| Formula | Space group | System | experiment | Functional | Result |
|---|---|---|---|---|---|
| Cr4C3N | No. 160 | - | - | DFT (r2SCAN) | heat of formation -0.07 eV/atom |
| SrTa2O6 | No. 62 | - | band gap 4.4 eV (orthorhombic) | hybrid DFT (HSE06) | theoretical lowest direct bandgap 4.86 eV; theoretical E_g^SOC 4.84 eV |
| La12CuIr5O36 | No. 2 | - | - | DFT (r2SCAN) | bulk modulus B_0 82 GPa |
| Y2Mo3O12(11-1) | No. 15 | - | - | DFT (r2SCAN) | E_surf 0.63 J/m2 |
| Dy16O23(O2) | P1 | (113) surface | - | DFT (r2SCAN) | E_surf 1.07 J/m2 |
| Zn2Ta2O7 | C2/m | - | - | r²SCANh | magnetic moment per atom 0.00 μ_B/atom |
| Ti16WRu15 | Fm-3m | dilute W solute | - | DFT (r2SCAN) | enthalpy of solution of the dopant 0.06 eV; E_sol(dopant) at the solubility limit 0.14 eV; dopant relaxation volume 2.7 Å³; dopant–vacancy binding energy -0.33 eV |
| Bi(TeO3)I | No. 14 | - | Bi(TeO3)I (P4/nmm): volume 19.68 Å³/atom (293 K, diffraction) | r²SCAN+D4 | V/N 21.1 Å³ per atom |
| Ta48CrSi15 | No. 1 | - | - | DFT (r2SCAN) | density 14.11 g cm⁻³; decomposition energy (negative if stable) 48 meV atom⁻¹; cohesive energy 7.52 eV/atom; Fermi-level density of states 0.56 per eV per atom |
| RbZr3CoP2S2 | No. 166 | - | - | DFT (r2SCAN) | density 5.15 g cm⁻³; decomposition energy (negative if stable) -5 meV atom⁻¹; cohesive energy 5.43 eV/atom; Fermi-level density of states 0.20 per eV per atom |
| SrBiO2Cl | No. 107 | - | SrBiO2Cl (Cmcm): band gap 3.5 eV (powder) | hybrid DFT (HSE06) | theoretical lowest direct bandgap 3.57 eV |
| KScSeS(11-20) | No. 160 | - | - | r²SCAN+rVV10 | E_surf 0.72 J/m2 |
| GeO2 | No. 60 | - | GeO2 (phase not stated): density 4.228 g/cm³ (298 K); GeO2 (rutile, P42/mnm): band gap 4.68 eV, band gap 4.6 eV (single crystal, spectroscopic ellipsometry) | hybrid DFT (HSE06) | theoretical lowest direct bandgap 4.07 eV; theoretical E_g^SOC 4.07 eV; density 6.29 g cm⁻³; decomposition energy (negative if stable) 20 meV atom⁻¹ |
| CaNiO3 | No. 62 | - | - | a learned potential, on slabs that it relaxed and DFT didn't | ⟨γ⟩_Wulff (MLIP-relaxed slabs, not DFT-relaxed) 1.05 J/m2; relative area of the predominant {hkl} family on the equilibrium crystal shape (ECS), from MLIP-optimized slabs without DFT reoptimization 52 %; flatness of the Wulff polyhedron based on surface slabs relaxed only with a machine-learned force field 1.16; elongation of the Wulff construction from slabs optimized with a machine learning interatomic potential but not with DFT 2.2; Wulff shape sphericity (MLIP-relaxed slabs, no DFT relaxation) 0.85 |
| Ba2LuBO2N2 | P4/mmm | - | - | DFT (r2SCAN) | V/N 17.3 Å³ per atom |
| famatinite In0.25Ga0.75As | - | - | - | HSE06+D3 | heat of formation -0.38 eV/atom |